Simulation summary

In2Ga2AsP2Sb (P2), at 1 GPa by r2SCAN (remark: without LO-TO splitting) => highest-frequency Γ mode without LO–TO splitting 319 cm-1
Pd-Sn compound PdSn2 (Fm-3m) by r2SCAN => formation enthalpy -0.35 eV per atom [lab value: PdSn2 (I41/acd): formation enthalpy -150 kJ/mol (at 300 K, by direct drop calorimetry)]
SrZnCdF6 (P312), -1% biaxial strain in the (0001) plane by AM05 => calculated bandgap energy 4.43 eV
CsInS2 (C2/c) by HSE06 => calculated bandgap energy 3.52 eV